Simulation summary

According to our DFT code (r2SCAN), Ga-doped Ge with a doping level of 10^20.1 cm⁻³ and a growth temperature of 650 °C has a log10 of the free hole concentration p in cm⁻³ of 20.10, an acceptor transition level relative to the VBM of 0.00847 eV, a log10 of the solubility limit in cm⁻³ of 20.78 and a solute supersaturation Δμ of -0.482 eV.

Experimentally, Tl2TeCl6 (Fm-3m) has a volume of 28.68 Å³/atom (diffraction). At the r2SCAN+rVV10 level, Tl2TeCl6 in Fm-3m shows an average volume per atom of 27.8 Å3/atom.

Experiment gives PbO2 (phase not stated) a density of 9375 kg/m³, or 9.375 g/cm³ (tetragonal). Experiment gives PbO2 (rutile, P42/mnm) a cohesive energy of 232.3 kcal/mol. According to GGA-PBE, PbO2 in Fm-3m has a crystallographic density D_x of 10.05 g/cm3, an energy relative to competing phases of 110 meV/atom, a cohesive energy per atom of 3.75 eV atom⁻¹ and an electronic DOS g(E_F) of 0.20 per eV per atom.

At the r2SCAN+rVV10 level, Sc2Pt2Hg in Pmmn shows an E_f of -1.00 eV atom⁻¹.

At the r2SCAN+rVV10 level, Hg3In2Ga4S12 in I-4 shows an average volume per atom of 23.6 Å3/atom.

According to r²SCAN, AlWO4 in C2/m (non-spin-polarized) has an E_f of -2.71 eV atom⁻¹.

According to r2SCAN+rVV10, Pt5Au in C2/m has a magnetic moment of 0.00 μB/atom.

In the lab, OsSi (P213) shows a formation enthalpy of -0.338 eV/atom (298 K). At the r²SCAN level, OsSi in Pm-3m shows an E_f of -0.35 eV atom⁻¹.

At the r²SCAN level, La2Be2GeO7 in P-421m shows a magnetic moment of 0.00 μB/atom.

At the VASP (PBEsol) level, Be-doped GaP (2×10¹³ cm⁻³) under +0.55% strain shows a binding energy E_b of 43.5 meV, a r_rms of 2.57 nm and a carrier freeze-out temperature of 53.2 K.

At the r2SCAN+rVV10 level, BaPTe3 in P21/c shows a crystallographic density D_x of 5.23 g/cm3, an energy relative to competing phases of 16 meV/atom and a cohesive energy per atom of 3.52 eV atom⁻¹.

At the GGA-PBE level, Cs2Ba2Au7Sn2 in R-3m shows an E_f of -0.47 eV atom⁻¹.

According to r²SCAN, KVO2(OH)2 (potassium dihydrogen vanadate) in P21 has an electron self-trapping energy of 1.60 eV, a self-trapped electron level depth of 3.53 eV and a V-centered electron polaron level depth of 3.53 eV.

In the lab, ThSn3 (Pm-3m) shows a volume of 26.31 Å³/atom (diffraction). At the GGA-PBE level, AuCu3-type ThSn3 shows an average volume per atom of 27.0 Å3/atom.

According to r2SCAN+rVV10, EuSn2Sb2 in P-3m1 (remark: the magnetic order is undecided) has a maximum magnetic moment on an individual atom of 6.90 μB, a μ_0M of 0.00 T, an abs((N_↑ − N_↓)/(N_↑ + N_↓)) at E_F of 0.0 % and an energy gain of the FM state over the most stable alternative spin configuration of -1 meV per magnetic atom.

According to r²SCAN, TiMo2Si6 in C222 has a crystallographic density D_x of 5.58 g/cm3, an energy relative to competing phases of 26 meV/atom, a cohesive energy per atom of 5.35 eV atom⁻¹ and an electronic DOS g(E_F) of 0.33 per eV per atom.

At the r²SCAN level, ZrTiC in F-43m shows an average volume per atom of 15.5 Å3/atom.

At the r²SCAN level, zircon-type scandium arsenate in I41/amd shows a magnetic moment of 0.00 μB/atom.

According to GGA-PBE, Rh3Ir in Pnnm has a crystallographic density D_x of 14.68 g/cm3, an energy relative to competing phases of 21 meV/atom, a cohesive energy per atom of 6.12 eV atom⁻¹ and an electronic DOS g(E_F) of 1.36 per eV per atom.

At the HSE level, ZnAl2S4 (zinc thioaluminate) in P21 shows a calculated minimum direct band gap of 3.87 eV.

At the counterpoise-corrected MP2/CBS with CCSD(T) correction for pairs and strains level, the system (HF)2(HBr)2(H2O) shows an average binding energy per monomer (BE/n) of 21.9 kJ/mol.

At the VASP (PBEsol with hybrid band edges) level, a crystal of GaAs with zinc doping of 10^20.7 per cm³, thermally annealed at 500 °C following 1000 °C growth at anion share 0.8 under hydrogen at 10^−2 bar shows a log10 of the free hole concentration p in cm⁻³ of 20.37, a log10 of the solubility limit in cm⁻³ of 20.49 and a solute supersaturation Δμ of 0.0563 eV.

According to r²SCAN, a BaHo3Ir3(001) slab in P4/nmm has a workfunction of 2.25 eV.

At the HSE level, Li4AsCl in I41/amd shows a calculated minimum direct band gap of 2.96 eV.